First-principles data

Crystal & Space group & Case & Functional & Remark & Volume per atom [Å³/atom] & expt. \\
\hline
FePb₂TaO₆ & No. 51 & - & PBEsol & not the ground state & 12.6 & - \\
ordered ZnSe₀.₅Te₀.₅ & No. 156 & -2% biaxial strain in the (10-10) plane & PBE & - & 25.9 & - \\
BaSrHf₂O₆ & No. 225 & -2.4% biaxial strain in the (001) plane & PBE & - & 14.1 & - \\
strontium nitride chloride & No. 166 & - & PBE & - & 23.6 & volume 22.81 Å³/atom (diffraction) \\